Computed values

[PBEsol] Al7P2As3Sb2 [R3m, rhombohedral], ε_biax = +3% in the (10-10) plane (remark: without LO-TO splitting): ω_max(Γ) = 406 cm-1
[PBEsol] Ca2AlTaO6 [Fm-3m]: Poisson's ratio ν_H in the Hill approximation = 0.256, polycrystalline longitudinal sound velocity = 7.672 km s⁻¹, transverse elastic wave velocity in the polycrystal = 4.394 km s⁻¹, Debye temperature derived from elastic moduli = 648.8 K
[PET-OMAD-S (machine-learned potential)] SrTe2 [I4/mcm, tetragonal]: Hill-averaged shear modulus G_H = 24.11 GPa, E_Hill = 59.31 GPa, elastic stiffness coefficient c11 = 63.95 GPa, elastic stiffness coefficient c12 = 31.17 GPa, elastic stiffness coefficient c13 = 20.33 GPa, elastic stiffness coefficient c33 = 59.54 GPa
[PET-OMat-S+D3(BJ) (machine-learned potential)] BeZnS2 [Pmn21, orthorhombic]: lowest optical phonon frequency at Γ (imaginary shown as negative) = 83.27 cm-1
[r2SCAN+D3(BJ)] Y2ZrScP2 [Immm, orthorhombic], ε_biax = +0.8% in the (001) plane: V/N = 20.7 Å3/atom
[PBEsol+SOC] MnNi5P [P4/mmm]: electronic DOS in a window of about ±0.2 eV centered on the Fermi energy = 0.425 states/eV per atom, highest spin magnetic moment among all atomic sites = 3.320 μ_B, maximum absolute m_orb over all atomic sites = 0.014 μ_B
[HSE06+D3] AlAsSiSe [P3m1, trigonal], +2% strain along [11-20], no Poisson relaxation: calculated E_g (direct) = 2.150 eV, strain-induced change in total energy = 3.535 meV per atom, applied uniaxial stress (σ > 0 for tension) = 2.292 GPa
[rVV10] Hf2ZrSSe5 [Cm], +2% biaxial strain in the (001) plane, other dimensions held: calculated bandgap energy = 0.53 eV
[GFN1-xTB (tight binding)] Ti3MoC3N [Amm2, orthorhombic]: V/N = 9.7 Å3/atom
[r2SCAN] CdZrF6 [Fm-3m, cubic], at a pressure of 16 GPa: calculated E_g (direct) = 7.137 eV
[r2SCAN] RbY2InS4 [P-6m2, hexagonal], ε_biax = -2% in the (11-20) plane: V/N = 25.9 Å3/atom
[HSE06] Rh5Al3 [Cmmm, orthorhombic]: Debye temperature derived from elastic moduli = 471.9 K
[PBEsol] CoRh2Pd [I-4m2, tetragonal]: polycrystalline longitudinal sound velocity = 5.812 km s⁻¹, transverse elastic wave velocity in the polycrystal = 3.147 km s⁻¹, Debye temperature derived from elastic moduli = 443.2 K
[PBEsol] SrAu2Ga [R-3m, rhombohedral]: transverse elastic wave velocity in the polycrystal = 1.566 km s⁻¹, Debye temperature derived from elastic moduli = 183.4 K
[EAM (force field)] CoWMo6 [C2/m, monoclinic] (remark: not the ground state): V/N = 15.4 Å3/atom
[HSE06] Sr2Rh3Sn [R-3m]: electronic DOS in a window of about ±0.2 eV centered on the Fermi energy = 0.399 states/eV per atom
[MS1] AuIn2 [Fm-3m, cubic], -1.6% [111] uniaxial strain: V/N = 23.2 Å3/atom; vs measured: unstrained AuIn2 (Fm-3m): volume 22.91 Å³/atom (diffraction)
[PBEsol] TaZnNi [P63/mmc]: in-plane ρλ product = 17.79 10⁻¹⁶ Ω m², ρ_0 × λ (∥ c) = 7.858 10⁻¹⁶ Ω m², Poisson's ratio ν_H in the Hill approximation = 0.371, polycrystalline longitudinal sound velocity = 4.715 km s⁻¹, transverse elastic wave velocity in the polycrystal = 2.135 km s⁻¹, Debye temperature derived from elastic moduli = 299.4 K
[PET-OMAD-S (machine-learned potential)] K5AuI3Br [Cm]: V/N = 40.0 Å3/atom
[r2SCAN] InGaAl2Sb4 [Amm2, orthorhombic]: m_e* = 0.07 m₀
[PBEsol] K2NaLiSSe [Pmm2] (remark: doubtful): harmonic mean of the directional hole effective masses = 1.250 m₀
[HISS] FeRh3Al2 [P4/mmm, tetragonal], -3% [100] uniaxial strain: electronic DOS in a window of about ±0.2 eV centered on the Fermi energy = 0.159 states/eV per atom, spin polarisation near the Fermi level = -30.62 %, highest spin magnetic moment among all atomic sites = 3.600 μ_B, strain-induced change in total energy = -3.332 meV per atom, applied uniaxial stress (σ > 0 for tension) = -7.098 GPa
[HSE06] AuLaO2 [P21/m]: maximum phonon frequency at Γ (simulation cell) = 641.2 cm-1
[r2SCAN] BeCu2GeSeS3 [Cm, monoclinic]: formation energy = -0.56 eV atom⁻¹